r²SCAN, corrected for spin-orbit coupling predicts that Tl₂BiP₂S₇ (C2/c) has a ΔHf of -0.4 eV/atom.

DFT-LDA predicts that EuOs₄Sb₁₂ (Im-3) has a net magnetic moment μ of 0.4 μ_B/atom. Experiment gives it a saturation moment per atom of 0.3529 μB (1.8 K, magnetisation).